DFT results

| Compound | Space group | Case | Functional | Remark | Result | measured |
|---|---|---|---|---|---|---|
| thallium lead iodide | Pm-3m, #221 | under 2 GPa pressure | PBE | - | direction-averaged hole mass m_h (harmonic mean) 0.093 mₑ | - |
| lithium nitrate | R-3c, #167 | +1.5% uniaxial deformation along [11-20] | PBEsol | without LO-TO splitting | highest phonon wavenumber at q = 0 (without LO–TO splitting) 1409 cm⁻¹ | unstrained LiNO3 (R-3c): highest zone-centre phonon = 1385 cm⁻¹ (single crystal, polarized Raman spectroscopy) |
| ordered Sn0.3Si0.7 | R3m, #160 | - | PBE | doubtful: it includes the strain energy of another functional's geometry | formation energy per atom 0.2 eV/atom | - |
| NiCo3Si4 | R3, #146 | (0001) biaxial strain, ε = -3% | PBE | - | out-of-plane strain ε_⊥ for the (0001) orientation 2.572 % | - |
| CoMnTe2 | Pmma, #51 | (001) biaxial strain, ε = -2% | PBEsol | - | computed E_gap 0.0 eV | - |
| alpha-Si3N4 | P31c | -3% biaxial strain in the (0001) plane, other dimensions held | PBE | - | computed E_g^dir 5.101 eV | unstrained Si3N4 (P31c): optical gap = 5.6 eV (powder, diffuse reflectance edge) |
| PbHgSTe | R3m | - | HSE06 | - | computed E_gap 0.3 eV | - |
| Sc3Al2N5 | R-3m | +1.5% uniaxial strain along [11-20] | PBEsol | - | computed E_gap 0.4 eV | - |
| Ga3AsSb2 | Imm2, #44 | - | LDA | without LO-TO splitting | highest phonon wavenumber at q = 0 (without LO–TO splitting) 261 cm⁻¹ | - |
| ordered Mg0.5Cd0.5CuO2 | R3m, #160 | - | vdW-DF-C09 | - | density of electronic states g(E) within roughly 0.2 eV on either side of the Fermi level 0.713 states/eV per atom; maximum local spin moment 0.001 μB | - |
| CdFeCs2C6N6 | Fm-3m, #225 | - | SevenNet-0 (machine-learned potential) | - | volume 20 Å³/atom | - |
| Co2RhNi | P3m1, #156 | - | vdW-DF-cx | - | density of electronic states g(E) within roughly 0.2 eV on either side of the Fermi level 1.176 states/eV per atom; ⟨v_F⟩ 2.743 10⁵ m/s; spin polarisation near the Fermi level -29.37 %; maximum local spin moment 1.676 μB | - |
| PtNi | P-6m2, #187 | +2.4% uniaxial deformation along [0001] | PBEsol | - | computed E_gap 0.0 eV | unstrained Pt0.5Ni0.5 (alloy, disordered fcc, Fm-3m): band gap = 0 eV (a metal, no gap) |
| ordered Mg0.5Zn0.5Te | P3m1, #156 | - | PBE | - | min. optical phonon freq. at Γ (imag. as negative) 34.86 cm⁻¹ | - |
| praseodymium cuprate | I4/mmm, #139 | -3% uniaxial deformation along [100] | CHGNet 0.3.0 (machine-learned potential) | - | strain energy 4.684 meV/atom; axial stress under uniaxial loading (tensile positive) -3.679 GPa | - |
| WTeO6 | Fm-3m, #225 | - | PBE | - | formation energy per atom -1.2 eV/atom | - |